DFT results

Within HSE06@PBE, InAlO3 (space group R32) (-0.75% biaxial strain in the (11-20) plane) is found to have a calculated bandgap of 3.95 eV.
gallium(III) nitride (+2.4% uniaxial strain along [1-100], other dimensions held) was studied in HSE06@PBE, where its calculated bandgap equals 2.98 eV. As measured, unstrained GaN (wurtzite, P63mc) has a band gap of 3.4 eV (optical).
trigonal Sn2GePb (space group P3m1) was studied in MS2, where its calculated bandgap equals 0.00 eV.
trigonal AlB2P3 (space group P3m1) (-0.5% uniaxial strain along [0001]) was studied in GLLB-SC, where its calculated bandgap equals 0.80 eV.
Within PBEsol, monoclinic La4O3S3 (space group P2/m) is found to have a calculated bandgap of 1.12 eV.
Within PBE+D3(BJ), tetragonal PbCuPF (space group P4/mmm) (on the lattice of SnCuPF) is found to have a calculated bandgap of 0.00 eV.
tetragonal ScSnSe2I (space group I-4m2) (+2% uniaxial strain along [001]) was studied in PBEsol, where its calculated bandgap equals 0.67 eV.
Within HSE06@PBE, GeSi3O8 (space group Pmmm) (at 5 GPa) is found to have a calculated bandgap of 6.24 eV.
NbWAl10 (space group P312) (-1.5% biaxial strain in the (0001) plane) was studied in LDA, where its calculated bandgap equals 0.00 eV.
Within GFN1-xTB (tight binding), tetragonal SnGeSi14 (space group P-42m) (remark: doubtful: the gap is so narrow that the bands may be crossed or inverted) is found to have a calculated bandgap of 0.06 eV.
orthorhombic NbWMo2S8 (space group Pmm2) (+4.5% shear strain between [100] and [001]) was studied in GFN1-xTB (tight binding), where its calculated bandgap equals 0.00 eV.
Within PBEsol, orthorhombic CSi3 (space group Pmn2_1) is found to have a calculated bandgap of 0.00 eV.
rhombohedral scandium aluminate (space group R3c) (+3% biaxial strain in the (0001) plane, other dimensions held) was studied in HSEsol, where its calculated bandgap equals 6.30 eV.
Within revPBE, rhombohedral Hg2AsBr (space group R3m) (on the lattice of Hg2AsI) is found to have a calculated bandgap of 0.00 eV.
cubic Cs2YAgF6 (space group Fm-3m) (+3% biaxial strain in the (110) plane) was studied in HSE06@PBE, where its calculated bandgap equals 5.29 eV.
orthorhombic Ga2BP3 (space group Imm2) (+1.5% biaxial strain in the (001) plane) was studied in PBEsol, where its calculated bandgap equals 0.61 eV.